Computed values

crystal; symmetry; theory; result; experiment
orthorhombic Sb(SH)S; Pnma; r²SCAN+rVV10; "first-neighbor distance r(H–S) 1.35 Å; first-neighbor distance r(Sb–S) 2.46 Å"; -
tetragonal Tb2Pd2Pb; P4/mbm; r2SCAN meta-GGA; avg. Im ε_inter for λ from 800 to 2500 nm 35; -
tetragonal LaAu2ZnGa; I-4m2; r2SCAN meta-GGA; cell volume per atom 21.0 A^3/atom; -
C10H16ClNO; P21; r²SCAN+rVV10; "C 2p orbital occupancy per atom 2.9; carbon 2p band centre (filled states only, valence band top at zero) -4.40 eV; H 1s orbital occupancy per atom 0.6; hydrogen 1s band centre (filled states only, valence band top at zero) -5.27 eV; O 2p orbital occupancy per atom 4.8; oxygen 2p band centre (filled states only, valence band top at zero) -3.66 eV"; -
monoclinic Zr3Ag2Ga4; C2/m; r2SCAN meta-GGA; ΔEf -0.44 eV/atom; -
monoclinic K6AuH2F3; C2/m; r²SCAN shifted to the HSE06 gap; "long-wavelength refractive index 1.69; electronic dielectric constant 2.86; index of refraction at 589 nm 1.77; birefringence in the long-wavelength limit 0.073; birefringence (λ = 589 nm) 0.127; Abbe number (νd) 11"; -
K7ZrP4; Pmn21; r²SCAN+rVV10; "first-neighbor distance r(Zr–P) 2.52 Å; first-neighbor distance r(K–P) 3.12 Å; smallest potassium–potassium separation d_min 3.21 Å"; -
orthorhombic LuYCr2O8; F222; r²SCAN+U; "Lu 5d orbital occupancy per atom 1.1; lutetium 5d band centre (filled states only, valence band top at zero) -4.70 eV; Lu 4f orbital occupancy per atom 14; lutetium 4f band centre (filled states only, valence band top at zero) -3.55 eV; Y 4d orbital occupancy per atom 1.1; yttrium 4d band centre (filled states only, valence band top at zero) -4.65 eV"; -
orthorhombic Y2PtGe6; Amm2; r2SCAN meta-GGA; "mean Bader charge on yttrium atoms 1.69 e; mean Bader charge on platinum atoms -1.42 e; mean Bader charge on germanium atoms -0.33 e"; -
monoclinic Sc2Hf2Zr5; C2/m; r2SCAN meta-GGA; "elastic tensor component C44 26.1 GPa; elastic tensor component C55 30.3 GPa; elastic tensor component C66 39.0 GPa; elastic tensor component C15 14.1 GPa; elastic tensor component C25 -13.9 GPa; elastic tensor component C35 -0.7 GPa"; -
trigonal BaCaCoF6; P-31c; r²SCAN+U shifted to the HSE06 gap; "E_onset (direct absorption, α = 1/μm) 7.85 eV; calculated onset energy in excess of the band gap Eg 2.62 eV; E_onset (direct absorption, α = 10/μm) 8.95 eV; direct-transition absorption coefficient α(589 nm) 0.00 per μm; theoretical maximum power conversion efficiency of a 0.5 μm thick solar cell from direct absorption 0.0 %"; -
orthorhombic Sc6NiRh5; Immm; r2SCAN meta-GGA; "mean Bader charge on scandium atoms 1.56 e; mean Bader charge on nickel atoms -1.20 e; mean Bader charge on rhodium atoms -1.63 e"; -
rhombohedral TiTa(PO4)3; R3c; r2SCAN meta-GGA; "G 47.4 GPa; E 123 GPa; Poisson's ratio σ 0.30; volumetric mass density 3.61 g/cc; bulk modulus 78.2 GPa; A^U 2.3"; -
cubic Ni2MnSi; Fm-3m; r2SCAN meta-GGA; "first-neighbor distance r(Ni–Mn) 2.45 Å; first-neighbor distance r(Ni–Si) 2.45 Å"; -
orthorhombic C7H7NO4; Pna2_1; r²SCAN+rVV10; calculated Eg (direct) 2.28 eV; -
tetragonal MgRhIn; P4_2/mmc; r2SCAN meta-GGA; "rhodium 4d density of states at the Fermi energy per eV per rhodium atom 0.35; indium 5s density of states at the Fermi energy per eV per indium atom 0.058; indium 5p density of states at the Fermi energy per eV per indium atom 0.41"; -
MnRuRhZn; F-43m; r2SCAN meta-GGA; "first-neighbor distance r(Mn–Rh) 2.58 Å; first-neighbor distance r(Mn–Ru) 2.58 Å; first-neighbor distance r(Ru–Zn) 2.58 Å"; -
orthorhombic ZrRhP; Pnma; r2SCAN meta-GGA; "CIE 1976 lightness 77; color coordinate a* 3; yellowness (b*) 2; metric chroma C*ab 3"; -
scheelite-type BaMoO4; I4_1/a; r2SCAN meta-GGA; "bandgap pressure coefficient αP 1.2 meV/GPa; calculated volumetric deformation potential of the energy gap -0.08 eV; calculated dE_g^dir/d ln V -0.08 eV; bulk modulus 63.2 GPa"; bulk modulus = 56 GPa (scheelite, high-pressure synchrotron powder X-ray diffraction)
orthorhombic PtCuSi; Pnma; r2SCAN meta-GGA; "abs. cross section per particle volume (small sphere in water, 400–700 nm) 17 μm²/μm³; abs. cross section per particle volume (small sphere in water, 700–1350 nm) 6.1 μm²/μm³"; -
cubic NbMnFeSn; F-43m; r2SCAN meta-GGA; calculated fundamental gap including spin–orbit effects 0.00 eV; -
monoclinic Ag6AuIn2; C2/m; r2SCAN meta-GGA; "Vzz at the In nucleus 0.79 ×10²¹ V/m²; η of the EFG at In 0.22; size of the In NMR quadrupolar coupling CQ 14.8 MHz; highest ν_NQR(In) 2.46 MHz"; -
tetragonal CuAu2Zn; I-4m2; r2SCAN meta-GGA; "CIE 1976 lightness 87; color coordinate a* 7; yellowness (b*) 21; metric chroma C*ab 22"; -
monoclinic CmAsO3; P2_1/m; r2SCAN meta-GGA; "effective electron mass in the b direction 1.1 m₀; me* at 22° from the (100) plane normal 1.1 m₀; electron effective mass at 8° from [10−1] 2.1 m₀"; -